Calculated properties

GGA-PBEsol gives Hf substituting for Ti in TiSi (space group Cmmm) (25% Hf) a density of states within about 0.4 eV of the Fermi level of 0.611 states/eV per atom.

LDA predicts that CaAl2PbSi (space group P3m1) has a calculated band gap of 0.0 eV.

GW (G0W0 from PBE) gives WSSe (space group Pm) a calculated band gap of 1.3 eV. In the lab, WSSe (P3m1) shows an optical gap of 1.9 eV (film, 1 layer, 0 K, photoluminescence).

r²SCAN gives Ti-site In (site 1 of 2) in HfWTi2O8 (space group Pmm2, orthorhombic) (1-in-4 replacement) (remark: doubtful: the cells may differ in a second way, such as a distortion that only some of them made, so their differences needn't come from the stated change) a density of states within about 0.4 eV of the Fermi level of 0.098 states/eV per atom.

GGA-PBEsol gives CoFe3 (space group P4/mmm, tetragonal) a lattice constant a of 2.796 Å, a lattice constant c of 5.624 Å, a density of 8.551 g/cm³, a mean distance to the nearest neighbour of 2.424 Å and a shortest distance between two atoms of 2.422 Å.

GGA-PBE predicts that wurtzite BAs (space group P63mc) (under -2% of biaxial strain in the (0001) plane) has a calculated widest gap near the Fermi level of 1.173 eV and a calculated gap between filled and empty levels of 1.173 eV. Measurements on unstrained BAs (cubic, F-43m) find a band gap of 1.81 eV.

GGA-PBEsol predicts that the (11-20) face of PbSnSTe (space group R3m, rhombohedral) (4.3-Å-thick slab) has an ionization energy of 4.7 eV.

GGA-PBEsol predicts that the (110) face of zinc-blende gallium arsenide (space group F-43m, cubic) (16.3-Å-thick slab) has an electron affinity of 4.1 eV. In the lab, it shows an electron affinity of 4 eV ((110) face, disordered oxygen-covered surface, in UHV).

LDA predicts that CaZrO3 (calcium zirconate) (space group P3m1, trigonal) has a lattice constant a of 3.526 Å, a lattice constant c of 5.599 Å, a density of 4.940 g/cm³, a mean distance to the nearest neighbour of 2.123 Å and a shortest distance between two atoms of 1.981 Å. When CaZrO3 (perovskite type, Pnma) is measured, the density is 4.621 g/cm³ (X-ray cell volume).

HSE06@PBE predicts that the (10-10) face of wurtzite aluminum antimonide (7.6-Å-thick slab) has an ionization energy of 5.2 eV. In the lab, AlSb (phase not stated) shows an ionisation energy of 5.22 eV (photothreshold).

GGA-PBEsol gives ZrTiN2 (space group R-3m, rhombohedral) (remark: doubtful: it includes the strain energy of another functional's geometry) a formation energy of -1.9 eV/atom.

GGA-PBE predicts that the (100) face of GaAlWO6 (space group P-421m, tetragonal) (6.9-Å-thick slab) has a surface energy of 1.0 J/m2.

GGA-PBEsol gives CSi2 (space group Cm, monoclinic) a bulk modulus of 143 GPa.

LDA (VWN) gives fcc iridium (space group Fm-3m, cubic) a density of states within about 0.4 eV of the Fermi level of 0.935 states/eV per atom, a Drude plasma energy (mean over directions) of 10.77 eV and a resistivity times mean free path, ρλ (mean over directions) of 3.657 10⁻¹⁶ Ω m². In the lab, Ir (Fm-3m) shows a product of resistivity and mean free path of 3.8 10⁻¹⁶ Ω m² (film, 295 K, by Fuchs' model, Fuchs-Sondheimer fit of resistivity against thickness).

GGA-PBEsol gives Ge substituting for As in chalcopyrite BeSiAs2 (space group I-42d) (1 in 16) (remark: doubtful) a net spin moment of the cell of 0.178 μB and a largest spin moment on one atom of 0.038 μB.

r²SCAN predicts that Hf6Al2CN (space group C2/m, monoclinic) has a lattice constant a of 11.40 Å, a lattice constant b of 3.331 Å and a lattice constant c of 8.930 Å.

GGA-PBEsol gives a (001) film of CaO (calcium oxide) (about 14 Å thick, with strontium in place of the outermost calcium) a mean distance to the nearest neighbour of 2.386 Å, a height between the outermost atoms of 12.21 Å and a distance from a replaced site to the nearest atom of the rest of the film of 2.392 Å.

MACE-MPA-0 (machine-learned potential) gives a neutral vacancy on the O sublattice (next to 1 Ti) in BaSrTiSnO6 (space group Pmm2, orthorhombic) (30-atom simulation cell, with respect to the elemental phases) a formation energy of 4.6 eV.

r²SCAN predicts that the (11-20) face of ScInO3 (space group R3c, rhombohedral) (10.8-Å-thick slab) has a mean distance to the nearest neighbour of 2.057 Å, a distance between the film's outermost nuclei of 10.09 Å and a shortest distance between two atoms of 1.920 Å.

GGA-PBEsol gives a neutral vacancy on the O sublattice (site 2 of 2) in WO3 (tungsten trioxide) (space group P4/mmm, tetragonal) (biaxially strained by +2% in the (001) plane, supercell of 32 atoms, oxygen-rich) (remark: doubtful) a formation energy of 3.1 eV.

SCAN gives Ga4AlP5 (space group Cm, monoclinic) a calculated widest gap near the Fermi level of 1.823 eV and a calculated gap between filled and empty levels of 1.823 eV.

optB88-vdW predicts that the (0001) face of low quartz (silica) (11.0-Å-thick slab) has a calculated band gap of 3.7 eV. Measurements on bulk SiO2 (quartz, P3121) find a band gap of 9.0 eV (approximate).

vdW-DF-C09 predicts that the (110) face of alpha-molybdenum disilicide (9.0-Å-thick slab) has a surface energy of 2.7 J/m2.

HSE06@PBE predicts that GaAl2AsSb2 (space group Pm, monoclinic) has a calculated widest gap near the Fermi level of 0.981 eV and a calculated gap between filled and empty levels of 0.981 eV.